DFT results

BaCr₂B₂O₇ [C2] by PBE+U -> net moment 0.00 μB/atom
VSe [P6₃/mmc] by SCAN (remark: not the ground state) -> net moment 1.42 μB/atom
HfZrV₂S₈ [P2/m], +6.75% shear strain between [010] and [100] by PBE+D3(BJ) -> net moment 0.17 μB/atom
FeCoPtNi [Pmmm] by DFT-PBE -> net moment 1.40 μB/atom; vs measured: FeCoPtNi (alloy, Fm-3m): saturation moment per atom = 1.452 μB (50 K, isothermal magnetization)
L10 MnGa [P4/mmm], +0.5% biaxial strain in the (001) plane by DFT-PBEsol -> net moment 1.20 μB/atom
Li2Co3NbO8 [P63mc] by DFT-r2SCAN -> net moment 0.00 μB/atom
YCuV₃O₈ [P3m1] by DFT-r2SCAN -> net moment 0.23 μB/atom
CaCu5-type GdCo₅, -4.5% uniaxial strain along [0001] by DFT-PBE -> net moment 2.36 μB/atom; vs measured: unstrained GdCo5 (P6/mmm): saturation moment per atom = 0.217 μB
L21 Cu₂CoSn by DFT-PBEsol (remark: not the ground state) -> net moment 0.22 μB/atom
Ba3Fe2O5Se [P4/mmm], on the lattice of Ba3Fe2O5Te by DFT-PBEsol -> net moment 0.76 μB/atom
YMn₂O₄ [C2/c], +2% biaxial strain in the (001) plane by DFT-PBE (remark: not the ground state) -> net moment 1.29 μB/atom
LiLaVAs₂ [Pmmm], +3.6% biaxial strain in the (100) plane, other dimensions held by DFT-PBEsol -> net moment 0.44 μB/atom
Fe₇Ni [Cmmm] by DFT-PBEsol -> net moment 2.17 μB/atom
MnTaC₂ [Amm2] by DFT-r2SCAN -> net moment 0.54 μB/atom
MnIr₂NiAl₄ [Cmmm], on the lattice of MnCo2NiAl4 by DFT-PBEsol -> net moment 0.12 μB/atom
ReFe₂Si [Fm-3m], on the lattice of MnFe2Si by DFT-r2SCAN -> net moment 0.68 μB/atom